compound, space group, system, method, remark, result, experiment
Al2BaO6Zr, R-3, -, DFT-PBEsol, -, formation enthalpy -3.16 eV/atom, -
HgRb2Se4Sn, I-42m, using the K2HgSnSe4 cell parameters, DFT-PBEsol, -, hole effective mass (harmonic mean over directions) 0.589 m_e; G_VRH 14.57 GPa; Young's modulus (Voigt–Reuss–Hill average) 37.52 GPa; C11 49.76 GPa; C12 17.43 GPa, -
As4HgIn4Se, R3m, applied [0001]–[1-100] shear of +0.75%, hybrid DFT (HSE06), -, calculated minimum direct energy gap 0.274 eV, -
Co2Ge3Hf2Si, Amm2, -, DFT-PBEsol, -, atomic volume 15.1 Å^3/atom, -
wurtzite MgO, P63mc, -, DFT (r2SCAN), -, atomic volume 11.7 Å^3/atom, MgO (Fm-3m): volume 9.34 Å³/atom (diffraction)
Al3CuMo2, P4/mmm, using the Ti3Mo2Cu cell parameters, r²SCAN-L, -, density of states within about 0.2 eV of the Fermi energy 0.920 states/eV per atom, -
B4MoNb2Zr, R-3m, using the ZrNb2MoC4 cell parameters, DFT (r2SCAN), -, density of states within about 0.2 eV of the Fermi energy 0.244 states/eV per atom, -
AuInSe2, R-3m, -, DFT (r2SCAN), -, atomic volume 27.6 Å^3/atom, -
Cd2Pb4S3Se3, P1, -, mBJ, -, calculated minimum direct energy gap 1.887 eV, -
AgCu3S4Se2Sn2, P1, -, PET-OMat-S (machine-learned potential), -, atomic volume 22.6 Å^3/atom, -
C5H13N3O3, P-1, -, HSE06+D3(BJ), doubtful, hole effective mass (harmonic mean over directions) 9.221 m_e, -
Cu2FeGa, P4/mmm, -, PET-OMat-S (machine-learned potential), -, atomic volume 12.3 Å^3/atom, -